Calculated properties

formula; space group; system; measured; functional; remark; result
CdMgSSe; P3m1; -1% isotropic strain within the (0001) plane; -; DFT (PBEsol); -; "strain-induced change in total energy 1.537 meV/atom; mean in-plane stress (negative in compression) -0.879 GPa"
ordered HgS₀.₅Te₀.₅; P-4m2; -; -; DFT (PBEsol); -; volume per atom 29.9 Å^3/atom
GaIrSr₂; R3m; -; -; r2SCAN meta-GGA; doubtful: two programs disagree under PBEsol; c lattice constant 24.64 Å
LaInCN2O2; P3m1; -; -; vdW-DF3-opt1; -; theoretical min. direct gap 2.506 eV
PdYLiGe; F-43m; -; -; SevenNet-0 (machine-learned potential); -; bulk modulus B0 85 GPa
rhombohedral trinickel carbide; -; -; -; r2SCAN meta-GGA; without LO-TO splitting; highest phonon wavenumber at q = 0 (without LO–TO splitting) 686 cm⁻¹
fcc iridium; Fm-3m; +0.8% isotropic strain within the (111) plane; -; PET-OMAD-S (machine-learned potential); -; "strain-induced change in total energy 4.693 meV/atom; mean in-plane stress (negative in compression) 6.542 GPa"
Sn₃AuBa; I4mm; -; volume 27.75 Å³/atom (293 K, diffraction); DFT-LDA; -; volume per atom 27.2 Å^3/atom
CuAu₅; P4/mmm; -; -; r2SCAN meta-GGA; -; heat of formation -0.03 eV per atom
m-hafnium(IV) oxide; -; +2.25% shear deformation between [001] and [010]; unstrained HfO2 (monoclinic, P21/c): band gap 5.7 eV; DFT (PBEsol); -; theoretical band gap Eg 3.97 eV
Bi₂TlAl; I-42d; -; -; r2SCAN meta-GGA; -; volume per atom 36.4 Å^3/atom
AlScCs₂Te₄; C2; -; -; DFT (PBEsol); without LO-TO splitting; highest phonon wavenumber at q = 0 (without LO–TO splitting) 335 cm⁻¹
NaBrF₂; P6₃/mmc; -; -; DFT-LDA; -; hole conductivity effective mass (directional harmonic mean) 1.248 m0
In₃AgSb₂Te₂; P-4m2; +3% isotropic strain within the (001) plane; -; BLYP; -; volume per atom 39.5 Å^3/atom
Cu₂Cd₂Ca₃As₄; P-3m1; -2.25% isotropic strain within the (11-20) plane; -; DFT (PBEsol); -; volume per atom 20.3 Å^3/atom
ScAcNa₂Se₄; P2/m; -; -; r2SCAN meta-GGA; -; heat of formation -1.87 eV per atom
Mo₃Ta₂Ti; Cmm2; -; -; SevenNet-l3i5 (machine-learned potential); without LO-TO splitting; highest phonon wavenumber at q = 0 (without LO–TO splitting) 232 cm⁻¹
LaPbSbO6; P312; at 10 GPa; -; HSE06 hybrid DFT; -; theoretical min. direct gap 4.125 eV
VZr₂B₄; Immm; under biaxial strain of +2.4% in the (001) plane, other dimensions fixed; -; HSE06 hybrid DFT; -; "average DOS within approximately ±0.2 eV of the Fermi level 0.388 states/eV per atom; strain-induced change in total energy 17.88 meV/atom; mean in-plane stress (negative in compression) 10.56 GPa"
body-centered tetragonal indium metal; -; -; plasma energy 10.9 eV (unrestricted Drude plus two-Lorentz fit); r2SCAN meta-GGA; -; "average DOS within approximately ±0.2 eV of the Fermi level 0.395 states/eV per atom; mean carrier speed at the Fermi energy 16.76 10⁵ m/s; directionally averaged bare plasma frequency 10.61 eV; in-plane Drude plasma frequency 10.55 eV; ħω_p,c 10.73 eV; directionally averaged resistivity–mean free path product 7.463 10⁻¹⁶ Ω m²"
SnSi₂CGe₂; Imm2; -; -; PET-MAD-S 1.6 (machine-learned potential); -; heat of formation 0.34 eV per atom
HgZn₅S₂Te₄; P3m1; -; -; PET-OMat-S (machine-learned potential); -; heat of formation -0.45 eV per atom
Ru₃CuNi₂Pt₂; Fmmm; -2% isotropic strain within the (001) plane; -; PET-MAD-S 1.6 (machine-learned potential); -; softest optical mode frequency at q = 0 (negative if unstable) -39.35 cm⁻¹
AuNiCa₂N; P4/mmm; -; -; r2SCAN meta-GGA; -; "ab-plane electron-phonon resistivity at room temperature 33.32 μΩ·cm; phonon contribution to the c-axis resistivity at room temperature 8.189 μΩ·cm; EPC constant λ 0.173; electron mean free path (EMFP) at room temperature 14.36 nm"